Simulation summary

According to r²SCAN, the neutral carbon vacancy (V_C) (site 8 of 8) in SnSi7C8 [Cm] (periodic cell with 32 atoms) has a theoretical widest gap near the Fermi level of 0.236 eV. At the LDA level, Li2Cu2SeTe [P4mm] shows a theoretical widest gap near the Fermi level of 0.660 eV and a theoretical gap between filled and empty levels of 0.660 eV. According to r²SCAN, InAlPAs [Pm] has a theoretical widest gap near the Fermi level of 1.455 eV and a theoretical gap between filled and empty levels of 1.455 eV. At the r²SCAN level, InAlS3 [P6_3/mmc] shows a theoretical widest gap near the Fermi level of 1.909 eV and a theoretical gap between filled and empty levels of 1.909 eV. At the r²SCAN level, a neutral La-on-Bi antisite in LaBi2O4Cl [P4/mmm] (32-atom cell) shows a theoretical widest gap near the Fermi level of 2.229 eV and a theoretical gap between filled and empty levels of 2.229 eV. Experiment gives undoped LaBi2O4Cl (P21/c) a band gap of 2.79 eV (powder, optical absorption edge). At the HSE06 level, YSc2In2N5 [C2/m] shows a theoretical widest gap near the Fermi level of 2.532 eV and a theoretical gap between filled and empty levels of 2.532 eV. At the revPBE+D3 level, phosphorus on the sulfur site (P_S) in In2Ga2SSe3 [P3m1] (1 out of 4) shows a theoretical widest gap near the Fermi level of 0.269 eV and a theoretical gap between filled and empty levels of 0.000 eV. At the HSE06@PBE level, N substituting for O (next to 3 Mg and 1 Zn) in MgZnO2 [P3m1] (1 in 18) (remark: doubtful) shows a theoretical widest gap near the Fermi level of 1.607 eV. As measured, MgZnO2 (alloy, P63mc) has a band gap of 4.5 eV (film). At the HSE06 level, In3P2As [Pmm2] shows a theoretical widest gap near the Fermi level of 1.027 eV and a theoretical gap between filled and empty levels of 1.027 eV. According to GGA-PBEsol, In substituting for Hf in HfSnO4 [Cmmm] (under -0.8% of biaxial strain in the (010) plane ({110} on the underlying tetragonal axes), 1 in 4) has a theoretical widest gap near the Fermi level of 2.656 eV and a theoretical gap between filled and empty levels of 0.000 eV. According to GGA-PBEsol, a neutral copper interstitial defect (Cu_i) in B4 MgO (periodic cell with 36 atoms) has a theoretical widest gap near the Fermi level of 2.122 eV and a theoretical gap between filled and empty levels of 0.000 eV. In the lab, undoped MgO (Fm-3m) shows a band gap of 7.83 eV. According to HSE06@PBE, neutral germanium on the silicon site (Ge_Si) (site 1 of 9) in GeSi9 [Cm] (periodic cell with 30 atoms) (remark: doubtful: the k-points may have missed a band edge, or a crossing of bands) has a theoretical widest gap near the Fermi level of 1.239 eV and a theoretical gap between filled and empty levels of 1.239 eV. According to HSE06, TiO2 [Pnma] has a theoretical widest gap near the Fermi level of 4.507 eV and a theoretical gap between filled and empty levels of 4.507 eV. As measured, TiO2 (TiO2(B)) has a band gap of 3.0 eV (n-type). According to HSE06, phosphorus on the sulfur site (P_S) (next to 2 Mg and 2 Zn) in MgZn3S4 [Pmm2] (25% P-doped, under +3% (001) epitaxial strain) (remark: doubtful) has a theoretical widest gap near the Fermi level of 2.029 eV, a net spin moment of the cell of 0.111 μB and a largest spin moment on one atom of 0.022 μB. In the lab, Zn0.75Mg0.25S (alloy, P63mc) shows a band gap of 3.95 eV (film, 300 K, optical transmission). According to GGA-PBE, a neutral Ge vacancy in rutile GeO2 [P42/mnm] (under -2% of biaxial strain in the (001) plane, 24-atom cell) (remark: doubtful: the moment doesn't fit the electron count, so bands are partly filled on this k-mesh) has a theoretical widest gap near the Fermi level of 1.994 eV and a theoretical gap between filled and empty levels of 0.000 eV. As measured, undoped GeO2 (rutile, P42/mnm) has a band gap of 4.68 eV (10 K, optical absorption). According to r²SCAN+rVV10, HfTiO4 [P21] has a theoretical widest gap near the Fermi level of 2.906 eV and a theoretical gap between filled and empty levels of 2.906 eV. As measured, HfTiO4 (orthorhombic, Pbcn) has an optical gap of 3.42 eV (film, as deposited, indirect allowed transition, XPS Hf:Ti 0.48:0.52, optical absorption). At the PBE0 level, SiGe5N8 [Pm] shows a theoretical widest gap near the Fermi level of 4.870 eV and a theoretical gap between filled and empty levels of 4.870 eV. At the BLYP level, chalcopyrite MgSiAs2 [I-42d] shows a theoretical widest gap near the Fermi level of 1.569 eV and a theoretical gap between filled and empty levels of 1.569 eV. In the lab, MgSiAs2 (I-42d) shows an optical gap of 1.83 eV (at an unstated temperature). According to GGA-PBE, Cd substituting for Al in a sheet of MgAl2H8 (1 in 8) has a theoretical widest gap near the Fermi level of 2.679 eV and a theoretical gap between filled and empty levels of 1.564 eV. According to GGA-PBEsol, anhydrite-type NaO4Cl has a theoretical widest gap near the Fermi level of 5.599 eV and a theoretical gap between filled and empty levels of 5.599 eV. According to HSEsol, a neutral oxygen interstitial defect (O_i) in AlIn3N4 [P-43m] (periodic cell with 32 atoms) has a theoretical widest gap near the Fermi level of 1.321 eV and a theoretical gap between filled and empty levels of 1.321 eV. At the PW91 level, C substituting for P (site 2 of 5) in Ga4Al4P5As3 [Cm] (1 in 10) shows a theoretical widest gap near the Fermi level of 1.163 eV and a theoretical gap between filled and empty levels of 0.000 eV. At the HSE06@PBE level, calcium on the strontium site (Ca_Sr) (site 1 of 2) in Ba2Sr2MoRuO8 [C2] (1 out of 6) (remark: doubtful: the step to a band edge, which was taken from another method's bands, may not hold here) shows a theoretical widest gap near the Fermi level of 1.239 eV and a theoretical gap between filled and empty levels of 1.239 eV. According to LDA, nitrogen on the oxygen site (N_O) (next to 2 Al and 1 Si) in Ga2Al2SiO8 [Cm] (x_N = 12.5%) has a theoretical widest gap near the Fermi level of 1.913 eV and a theoretical gap between filled and empty levels of 0.000 eV. At the r²SCAN level, Ge3Si3N8 [R3] shows a theoretical widest gap near the Fermi level of 3.192 eV and a theoretical gap between filled and empty levels of 3.192 eV. At the HSE06@PBE level, a neutral O interstitial in Al5P2As3 [R3m] (40-atom cell) shows a theoretical widest gap near the Fermi level of 1.941 eV and a theoretical gap between filled and empty levels of 1.941 eV. At the GGA-PBEsol level, Mg2GeSiN4 [Pc] shows a theoretical widest gap near the Fermi level of 3.390 eV and a theoretical gap between filled and empty levels of 3.390 eV. According to PBE0@PBE, the neutral sulfur vacancy (V_S) (site 2 of 2) in Cd3S2Se [P3m1] (periodic cell with 24 atoms) has a theoretical widest gap near the Fermi level of 2.306 eV and a theoretical gap between filled and empty levels of 2.306 eV. According to PBE+D3, CsRb3H4 [Pm-3m] has a theoretical widest gap near the Fermi level of 2.429 eV and a theoretical gap between filled and empty levels of 2.429 eV. At the GGA-PBEsol level, the neutral tungsten vacancy (V_W) in PbWO4 [C2/c] (periodic cell with 24 atoms) shows a theoretical widest gap near the Fermi level of 0.903 eV and a theoretical gap between filled and empty levels of 0.587 eV. As measured, undoped PbWO4 (I41/a) has an optical gap of 4.2 eV (room-temperature reflectance maximum). At the r²SCANh level, Rb2K2OBr2 [Imm2] shows a theoretical widest gap near the Fermi level of 1.726 eV and a theoretical gap between filled and empty levels of 1.726 eV. According to PBE+D3(BJ), the neutral gallium vacancy (V_Ga) (site 2 of 4) in GaS [P6_3mc] (periodic cell with 48 atoms) has a theoretical widest gap near the Fermi level of 0.361 eV and a theoretical gap between filled and empty levels of 0.000 eV. When undoped GaS (P63/mmc) is measured, the band gap is 2.5 eV.